GW (G0W0 from PBE) run on InAlSb2 [R3m], +2% biaxial strain in the (0001) plane finished: computed band gap = 0.7 eV
PET-OMAD-S (machine-learned potential) run on Ag15P4S16Cl3 [I-43d] finished: volume = 21 A^3/atom; vs experimental value: volume 21.49 Å³/atom (diffraction)
DFT (PBEsol) run on LaAuSbBi [Pmm2], -1% uniaxial strain along [001] finished: mean density of states in a window of roughly ±0.2 eV centred on E_F = 0.364 states/eV per atom, E_strain = 0.393 meV atom⁻¹, uniaxial stress (tension positive) = -0.479 GPa
r2SCAN meta-GGA run on CoMn [P4/mmm] (remark: doubtful: the cell isn't fully relaxed) finished: ΔH_f = 0.1 eV atom⁻¹
HSE12s run on Fe2CoMn3 [P2/m] finished: mean density of states in a window of roughly ±0.4 eV centred on E_F = 0.321 states/eV per atom, largest on-site spin moment = 3.887 μ_B
DFT (PBEsol) run on InB4NP4 [R3m] finished: volume = 12 A^3/atom
DFT (PBEsol) run on Ru5Al6 [Immm] (remark: without LO-TO splitting) finished: highest phonon wavenumber at q = 0 (without LO–TO splitting) = 363 cm^-1
DFT-LDA run on B2 PdCu finished: C44 = 117.1 GPa, isotropic Poisson ratio (VRH) = 0.374
TASK run on ZnHfO3 [R3c] (remark: doubtful) finished: harmonic mean of the directional hole effective masses = 3.149 mₑ
r2SCAN meta-GGA run on Ge3PO4F3 [P1] (remark: doubtful: it includes the strain energy of another functional's geometry) finished: ΔH_f = -2.0 eV atom⁻¹
mBEEF run on TiRuCoCu [Pmmm] (remark: doubtful: it includes the strain energy of another functional's geometry) finished: ΔH_f = -0.3 eV atom⁻¹
DFT (PBEsol) run on SrAgAs [Immm] finished: Debye temperature from elastic constants = 255.7 K; vs experimental value: SrAgAs (P63/mmc): Debye temperature 220 K (single crystal, calorimetric, low-temperature Cp/T fit with T^3 and T^5 terms)
DFT (PBEsol) run on Co2Pt2Ni3 [R-3m], -1.2% uniaxial strain along [1-100] finished: mean density of states in a window of roughly ±0.2 eV centred on E_F = 1.268 states/eV per atom, DOS spin polarization near E_F = -72.66 %, largest on-site spin moment = 1.812 μ_B, E_strain = 1.821 meV atom⁻¹, uniaxial stress (tension positive) = -4.169 GPa
PET-OMat-S (machine-learned potential) run on NbNi2 [I4/mmm] finished: ΔH_f = -0.2 eV atom⁻¹
PET-OMAD-S (machine-learned potential) run on Zn6SSe2Te3 [Pmm2] finished: lowest zone-center optical phonon frequency (negative if imaginary) = 40.07 cm^-1
optPBE-vdW run on Pb2HgSe2Te [Cm] (remark: doubtful: the gap is so narrow that the bands may be crossed or inverted) finished: computed E_g (direct) = 0.889 eV